DFT results

BAlPSb (Fmm2) was studied in HSE, where its calculated band gap equals 0.4 eV.
SeTeZr (P1, triclinic) (ordered, space group P1, 54% unlike pairs) was studied in HSE, where its density of electronic states g(E) within roughly 0.4 eV on either side of the Fermi level equals 0.249 states/eV per atom.
C4H10N2S4 (P21/c, monoclinic) (+4.5% [010]/[001] shear strain) was studied in r²SCAN+D3(BJ), where its CBM effective mass equals 1.32 m₀.
Pb6SSe4Te (P3m1) (+2.4% biaxial strain in the (0001) plane) was studied in GGA-PBEsol, where its strain energy per atom equals 7.131 meV atom⁻¹ and its avg. in-plane stress (+ = tension) equals 1.642 GPa.
C5H12N2S (P21/c, monoclinic) (1 GPa) was studied in MACE-MPA-0+D3(BJ) (machine-learned potential) (remark: without LO-TO splitting), where its ω_max(Γ) equals 3197 cm⁻¹.
Within PET-OMat-S (machine-learned potential), intermetallic Ca2Pt2Al (Immm, orthorhombic) (uniaxial strain ∥ [001]: -1.5%) is found to have an atomic volume of 22 Å³/atom.
intermetallic La3RuSn (Pm-3m, cubic) (4 GPa) was studied in vdW-DF-cx, where its atomic volume equals 30 Å³/atom.
Within GGA-PBEsol, ordered ZnGa0.5Al0.5 (C2/m, monoclinic) (ε_biax = -2.4% in the (001) plane) is found to have an avg. in-plane stress (+ = tension) of -4.519 GPa.
Within revTPSS, ordered YAs0.5Sb0.5 (R-3m, rhombohedral) is found to have a density of electronic states g(E) within roughly 0.2 eV on either side of the Fermi level of 0.145 states/eV per atom.
Within HSE06+D3, TeI4 (I41/amd) (-2.4% biaxial strain in the (001) plane) is found to have an atomic volume of 43 Å³/atom.
Ca3ZnO4 (Amm2) was studied in GGA-PBEsol, where its optical extinction coefficient at a wavelength of 193 nm equals 0.965.
Within HSE, CaMgO6TaY (F-43m, cubic) is found to have a calculated smallest direct gap of 4.752 eV and a hole eff. mass (directional harmonic avg.) of 1.062 m₀.
CaF6Si (R-3, rhombohedral) (uniaxial strain ∥ [0001]: +2%) was studied in PBE0, where its lowest photon energy hν with α ≥ 10 μm⁻¹ equals 11.41 eV, its reflectivity at 589 nm equals 2.145 %, its refractive index n (λ = 589 nm) equals 1.343, its optical extinction coefficient at a wavelength of 589 nm equals 0.000, its refractive index n (λ = 193 nm) equals 1.383 and its optical extinction coefficient at a wavelength of 193 nm equals 0.000.
Within HSE, manganese cobalt palladium germanide (MnCoPd2Ge8) (I4mm, tetragonal) (remark: not the ground state) is found to have a density of electronic states g(E) within roughly 0.4 eV on either side of the Fermi level of 0.365 states/eV per atom, a spin polarization P close to the Fermi level of -0.06 % and a maximum atom-resolved spin moment of 3.746 μB.
AsGa6P2Sb3 (P3m1, trigonal) (ε_biax = +1% in the (0001) plane) was studied in LDA, where its atomic volume equals 25 Å³/atom.
Within mBJ, In3BP3As (Amm2) is found to have a CBM effective mass of 0.13 m₀.
Within r²SCAN, intermetallic Rh2Pt2Cu3 (C2/m, monoclinic) (constrained to the Co2Pt2Cu3 lattice) is found to have an average nearest-neighbor distance ⟨dNN⟩ of 2.548 Å and a mean distance d_avg of the 12 nearest atoms from the Rh site of 2.629 Å.
Within r²SCAN+D3(BJ), AsITe (Pm, monoclinic) (ordered, space group Pm, 67% unlike pairs) is found to have a ΔE vs. P21/m order of 155.2 meV atom⁻¹.
inverse perovskite InLa3N was studied in AM05, where its atomic volume equals 27 Å³/atom. In the lab, InLa3N (Pm-3m) shows a volume of 26.96 Å³/atom (diffraction).
Within LDA, C12H12S4 (P21/c, monoclinic) (4 GPa) is found to have a hole eff. mass (directional harmonic avg.) of 0.536 m₀.
Within LDA, hafnium chromium nitride (HfCr2N) (Cm, monoclinic) is found to have a spin polarization P close to the Fermi level of 4.79 % and a maximum atom-resolved spin moment of 1.887 μB.
GaAlB2As4 (P1) was studied in PBEsol+D3(BJ) (remark: doubtful: it includes the strain energy of another functional's geometry), where its ΔE vs. Amm2 order equals 23.52 meV atom⁻¹.
intermetallic TaNb2MoW12 (Fmmm, orthorhombic) (8 GPa) was studied in GGA-PBEsol, where its density of electronic states g(E) within roughly 0.4 eV on either side of the Fermi level equals 0.427 states/eV per atom.
intermetallic TiRh2Al5 (Cm, monoclinic) (uniaxial strain ∥ [001]: +0.8%) was studied in PET-MAD-S 1.6 (machine-learned potential), where its atomic volume equals 15 Å³/atom.